At the r2SCAN level, MgRh3 (Imm2) shows a volume per atom of 14.1 Å³/atom.

At the r2SCAN+rVV10 level, cubic perovskite KMnF₃ shows a volume per atom of 14.5 Å³/atom. As measured, it has a volume of 14.68 Å³/atom (240 K, diffraction).

At the r2SCAN level, cubic Ba₂PdIrO₆ (#225) shows a volume per atom of 13.9 Å³/atom.

According to r2SCAN, half-Heusler ZrRhSb has a volume per atom of 20.8 Å³/atom.

At the r2SCAN level, monoclinic Pb₂O₃ (#14) shows a volume per atom of 15.6 Å³/atom. Experiment gives it a volume of 15.28 Å³/atom (diffraction).

At the r2SCAN level, monoclinic NaCoCr₂O₈ (#12) shows a volume per atom of 12.4 Å³/atom.

At the r2SCAN level, tetragonal BaCd₂Zn₂ (#139) shows a volume per atom of 24.9 Å³/atom.

At the r2SCAN+rVV10 level, rhombohedral NaInZr₂O₆ (#148) shows a volume per atom of 14.6 Å³/atom.

According to r2SCAN+rVV10, AgRuF7 (C2/c) has a volume per atom of 14.7 Å³/atom. As measured, AgRuF7 (P21/c) has a volume of 14.41 Å³/atom (diffraction).

At the r2SCAN level, cubic CsLiSO₄ (#216) shows a volume per atom of 17.0 Å³/atom. In experiments on CsLiSO4 (Pnma), the volume is 16.19 Å³/atom (diffraction).

At the r2SCAN+rVV10 level, monoclinic AgCuSe (#12) shows a volume per atom of 18.4 Å³/atom. Measurements on AgCuSe (Pmmn) find a volume of 17.57 Å³/atom (diffraction).

At the r2SCAN+rVV10 level, tetragonal Cu₃PTe₄ (#121) shows a volume per atom of 25.2 Å³/atom.